Calculated properties

DFT (r2SCAN) gives TiPt9Zn2 (space group P4/mmm) a V/N of 15 Å³ per atom. r2SCAN+rVV10 predicts that O2PtF6 (space group R-3, #148) has a V/N of 13 Å³ per atom. In experiments on O2PtF6 (Ia-3), the volume is 14.02 Å³/atom (diffraction).